| Compound | Symmetry | Case | Method | Remark | Result | measured |
|---|---|---|---|---|---|---|
| AlTaO4 | P-4m2, no. 115 | - | DFT-PBEsol | - | lattice constant a 3.388 Å; lattice constant c 5.109 Å; density 7.699 g/cm³; mean distance to the nearest neighbour 1.913 Å | AlTaO4 (alumotantite, Pbcn): density 7.47 g/cm³ |
| HfSnO4 | Cmmm, no. 65 | - | MACE-MPA-0 (machine-learned potential) | - | shear modulus (Hill average) 92.77 GPa; Young's modulus (Hill average) 238.8 GPa | - |
| rutile-type SiO2 | - | at 2.5 GPa | rVV10 | - | calculated band gap 5.02 eV | SiO2 (P42/mnm) at ambient pressure: optical gap 8.75 eV (single crystal, 290 K, optical absorption threshold) |
| tetragonal PbTiO3 | P4mm | -0.75% uniaxial strain along [110] | GW (G₀W₀@LDA) | - | calculated band gap 3.56 eV | - |
| FeCoNi | Pmm2, no. 25 | - | SevenNet-l3i5 (machine-learned potential) | without LO-TO splitting | highest zone-center phonon 265 cm⁻¹ | - |
| gamma-Ge3N4 | Fd-3m | - | r2SCAN+D3(BJ) | - | mean electronic relative permittivity 6.356; long-wavelength refractive index (mean over directions) 2.521; birefringence (extraordinary less ordinary index) 0.000 | refractive index 2.4 (Brillouin scattering combined with laser ultrasonics) |
| LiHTa2O6 | R3, no. 146 | - | PBE0@PBE | - | calculated smallest direct gap 6.170 eV | - |
| SrHfSb2Te2 | P4mm, no. 99 | under biaxial strain of -2.25% in the (100) plane, other dimensions fixed | PET-OMAD-S+D3(BJ) (machine-learned potential) | without LO-TO splitting | highest zone-center phonon 182 cm⁻¹ | - |
| wurtzite AlN | - | at 10 GPa | PBEsol+D3(BJ) | - | elastic constant C33 381.4 GPa; elastic constant C44 115.0 GPa | AlN (wurtzite, P63mc) at ambient pressure: C33 389 GPa (298 K), C44 125 GPa (298 K) |
| NbTe2 | Pa-3, no. 205 | using the ReTe2 cell parameters | DFT-PBEsol | - | density of states within about 0.4 eV of the Fermi level 1.172 states/eV per atom | - |
| Ti2TaNb2N5 | C2/m, no. 12 | - | DFT-PBEsol | - | density of states within about 0.2 eV of the Fermi level 0.418 states/eV per atom | - |
| ordered WS0.75Se1.25 | Cm, no. 8 | Cm atomic arrangement with 40% mixed pairs | r2SCAN+D3(BJ) | - | volume 19.5 Å³ per atom | - |